DFT results

SG4 run on MgLaSn (P63/mmc) finished: density of states within about 0.4 eV of the Fermi level = 0.358 states/eV per atom
DFT-PBEsol run on rhombohedral RbSbTe2 (R3m, no. 160), (11-20) surface, 6.7 Å film finished: ionization potential = 4.1 eV
DFT-PBEsol run on hexagonal Ta2MoN3 (P-62m, no. 189), neutral N monovacancy, 36-atom cell finished: density of states within about 0.4 eV of the Fermi level = 0.454 states/eV per atom
r²SCAN+rVV10 run on post-perovskite magnesium metagermanate, vanadium at the Ge position, 1 in 6 finished: calculated widest gap near the Fermi level = 1.113 eV, calculated gap between filled and empty levels = 1.113 eV [measured: undoped MgGeO3 (Pbca): optical gap = 5.68 eV (polycrystal, 295 K, diffuse reflectance)]
PBEsol+SOC run on rhombohedral Co2Se3 (cobalt(III) selenide) (R-3c, no. 167) finished: density of states within about 0.4 eV of the Fermi level = 0.562 states/eV per atom
DFT (r2SCAN) run on hexagonal Nb3CN2 (P-6m2, no. 187), P at the N position (site 2 of 3), 1 in 16 finished: density of states within about 0.4 eV of the Fermi level = 0.406 states/eV per atom
DFT (r2SCAN) run on CoPd, (10-10) film, about 9 Å thick ({211} on the underlying cubic axes), with Pt for the outermost Pd finished: calculated band gap = 0.0 eV
DFT-PBEsol run on CoPt3, (111)-oriented film, about 11 Å thick finished: lattice constant a = 5.417 Å, mean distance to the nearest neighbour = 2.657 Å, height between the outermost atoms = 8.840 Å
DFT-PBEsol run on Fe2CoNiGe8 (Immm) finished: volume = 16 Å³/atom
PET-MAD-S 1.6 (machine-learned potential) run on η-AuSn4 (Ccce, no. 68) finished: volume = 26 Å³/atom [measured: AuSn4 (Aea2): volume = 24.84 Å³/atom (diffraction)]
PET-OMat-S (machine-learned potential) run on orthorhombic ordered Sn0.5Ge0.25Si0.25 (Ama2, no. 40) finished: shear modulus (Hill average) = 26.06 GPa, Young's modulus (Hill average) = 65.85 GPa, Poisson's ratio (Hill average) = 0.264, Vickers hardness (empirical estimate) = 3.934 GPa, longitudinal speed of sound in a polycrystal = 4.092 km/s, transverse speed of sound in a polycrystal = 2.318 km/s
DFT (r2SCAN) run on tetragonal Mg5La2Sc (I4/mmm, no. 139), (100) surface, 7.5 Å film (remark: doubtful: the cell's symmetry or starting geometry may have kept it from a lower structure) finished: surface energy = 0.9 J/m2
DFT (r2SCAN) run on Be2SSe (P-4m2), P substituting for S, 1 in 16 finished: substitution energy = 3.1 eV
GAM run on Zr2Ge, (100) film, about 8 Å thick, with Sb for the outermost Ge finished: work function = 3.6 eV
DFT (r2SCAN) run on MnNiGe (Pnma), (001) surface, 10.5 Å film finished: surface energy = 1.7 J/m2
DFT-PBEsol run on RhGaSe3, neutral Ga monovacancy in a sheet, 20-atom cell finished: ionization potential = 5.4 eV
WC run on Ru7Rh2Pt5 (P3m1) finished: density of states within about 0.4 eV of the Fermi level = 1.205 states/eV per atom
optB88-vdW run on orthorhombic Ag3SF2 (Immm, no. 71), (010) surface, 7.3 Å film finished: density of states within about 0.2 eV of the Fermi level = 0.288 states/eV per atom
TM run on ZrRuSb (F-43m), (110) surface, 19.9 Å film finished: work function = 3.9 eV
DFT-PBEsol run on tetragonal ScCr2Pd9 (P4/mmm, no. 123), neutral Pd monovacancy (site 1 of 4), 48-atom cell (remark: not the ground state) finished: density of states within about 0.4 eV of the Fermi level = 1.042 states/eV per atom, spin polarisation near the Fermi level = 42.61 %, largest spin moment on one atom = 2.841 μB
hybrid DFT (HSE06) run on monoclinic Ag2SnSb (P2_1/m, no. 11), neutral Sn on the Ag site (site 1 of 2), 32-atom cell, from the pure elements (remark: doubtful: it includes the strain energy of another functional's geometry) finished: formation energy = 0.5 eV
rMS-RPBEl run on tetragonal BaMg2AuSi (I4mm, no. 107), Cd at the Au position, 1 in 5 finished: density of states within about 0.4 eV of the Fermi level = 0.405 states/eV per atom
SG4 run on rhombohedral InAl4N2P3 (R3m, no. 160), (11-20) surface, 5.5 Å film finished: electron affinity = 4.4 eV
DFT-PBEsol run on rhombohedral ordered Sr0.5Ca0.5TiF6 (R-3m, no. 166) finished: mean electronic relative permittivity = 2.707, long-wavelength refractive index (mean over directions) = 1.645, birefringence (extraordinary less ordinary index) = 0.038